ordered In0.5Al0.5P (F-43m, no. 216)
functional: MACE-MPA-0+D3(BJ) (machine-learned potential)
volume per atom: 22.9 A^3/atom

ZrGe2SiO8 (C2), -1.5% biaxial strain in the (001) plane
functional: rigid-ion Morse (force field)
volume per atom: 18.5 A^3/atom

Ti5Te4 (I4/m, no. 87), external pressure of 4 GPa
functional: DFT-PBE
volume per atom: 20.5 A^3/atom
experiment: Ti5Te4 (I4/m) at ambient pressure: volume 21.65 Å³/atom (diffraction)

BaSrSi4 (P2/m)
functional: DFT-PBEsol
volume per atom: 23.8 A^3/atom

TaNbVN3 (P3m1, no. 156), +1% [1-100] uniaxial strain
functional: PET-OMAD-S (machine-learned potential)
volume per atom: 10.0 A^3/atom

zirconium silicate (I41/amd, no. 141), -0.75% isotropic strain within the (001) plane
functional: rigid-ion Morse (force field)
volume per atom: 10.8 A^3/atom
experiment: unstrained ZrSiO4 (I41/amd): volume 10.86 Å³/atom (diffraction)

LiMnS2 (R-3m, no. 166), -2.25% isotropic strain within the (10-10) plane
functional: DFT-PBE
remark: not the ground state
volume per atom: 15.9 A^3/atom

Re3MoO12 (P4/mmm, no. 123)
functional: vdW-DF-C09
volume per atom: 13.3 A^3/atom

ordered Sn0.5Si0.5Se2 (F-43m, no. 216)
functional: DFT (r2SCAN)
volume per atom: 59.6 A^3/atom

wurtzite beryllium sulfide (P63mc, no. 186)
functional: DFT-PBEsol
volume per atom: 14.2 A^3/atom

KGdMo2O8 (P-1)
functional: PBE+U
volume per atom: 15.1 A^3/atom
experiment: KGdMo2O8 (Pbcn): volume 15.51 Å³/atom (293 K, diffraction)

ordered Ti0.5Hf0.5O2 (F-43m, no. 216), -0.5% isotropic strain within the (001) plane
functional: PBEsol+D3(BJ)+SOC
volume per atom: 26.6 A^3/atom

Hg6SeS2Te3 (P31m, no. 157), -2.25% isotropic strain within the (10-10) plane
functional: Stillinger-Weber (force field)
volume per atom: 29.0 A^3/atom

BaPtSb (P-6m2, no. 187)
functional: DFT-PBEsol
volume per atom: 28.8 A^3/atom

tiemannite (mercury selenide), +1.2% isotropic strain within the (111) plane
functional: PBEsol+D3(BJ)-ATM
volume per atom: 28.4 A^3/atom
experiment: unstrained HgSe (F-43m): volume 28.07 Å³/atom (diffraction)

PdPt2 (P-3m1)
functional: revPBE
volume per atom: 15.7 A^3/atom